When IrRh2Co2Ni3 in Fmmm is calculated with GGA-PBEsol, the average volume per atom is 12 Å³/atom.
When Pd2HfLi in No. 225 is calculated with SevenNet-0 (machine-learned potential), the average volume per atom is 16 Å³/atom.
We ran HSE on Ag2CdGeSe3Te in Cm (-1% uniaxial strain along [100]) and found that its average volume per atom is 28 Å³/atom.
We ran HSE on Cu2La2S5 in No. 84 and found that its average volume per atom is 22 Å³/atom.
When In4LiY5 in No. 123 (under uniaxial strain of +1.6% in the [100] direction) is calculated with GGA-PBEsol, the average volume per atom is 25 Å³/atom.
When LuSeO3F in No. 2 is calculated with GGA-PBEsol, the average volume per atom is 15 Å³/atom.
We ran r²SCAN on LaY2ScP4 in Imma and found that its average volume per atom is 23 Å³/atom.
When Cu2Pt2Co in No. 164 (under uniaxial strain of +2.4% in the [0001] direction) is calculated with PET-OMat-S (machine-learned potential), the average volume per atom is 14 Å³/atom.
When Cu4Mg2SiGeS6Se2 in No. 8 (at 10 gigapascals) is calculated with GGA-PBEsol, the average volume per atom is 17 Å³/atom.
We ran SevenNet-l3i5 (machine-learned potential) on NbCoSi in F-43m and found that its average volume per atom is 15 Å³/atom.
Experimentally, AgCuS (Pmc21) has a volume of 17.58 Å³/atom (13 K, diffraction). We ran MACE-MPA-0 (machine-learned potential) on AgCuS (silver copper sulfide) in No. 62 (remark: doubtful: it relaxed to a cell whose proportions differ from the given one's by over 8%) and found that its average volume per atom is 20 Å³/atom.
We ran BLYP on TiRhAgSn in F-43m and found that its average volume per atom is 18 Å³/atom.
When CH5NO2 in No. 7 (at 4 gigapascals) is calculated with HSE06+D3, the average volume per atom is 7 Å³/atom.
We ran DFT-LDA on In4AgCu2 in No. 166 and found that its average volume per atom is 20 Å³/atom.
When AsOF in No. 14 is calculated with SevenNet-0+D3(BJ) (machine-learned potential), the average volume per atom is 16 Å³/atom.
When SnCo4Sc2Ge in No. 129 is calculated with HISS (remark: doubtful), the average volume per atom is 15 Å³/atom.